Computed values

* corundum-type In2O3 (space group R-3c), +1.5% uniaxial strain along [11-20]: DFT (PBEsol) volume 12.8 Å³/atom [lab value: unstrained In2O3 (R-3c): volume = 12.61 Å³/atom (diffraction)]
* Ga3AlAs3Bi (space group Amm2): r2SCAN meta-GGA volume 24.9 Å³/atom
* In$_{2}$TeS (space group Fmmm, orthorhombic): PET-MAD-S 1.6 (machine-learned potential) volume 30.0 Å³/atom
* KLaZr$_{2}$O$_{6}$ (space group I$\bar{4}$2m, tetragonal), +1.6% (001) biaxial strain: PET-MAD-S 1.6 (machine-learned potential) volume 14.2 Å³/atom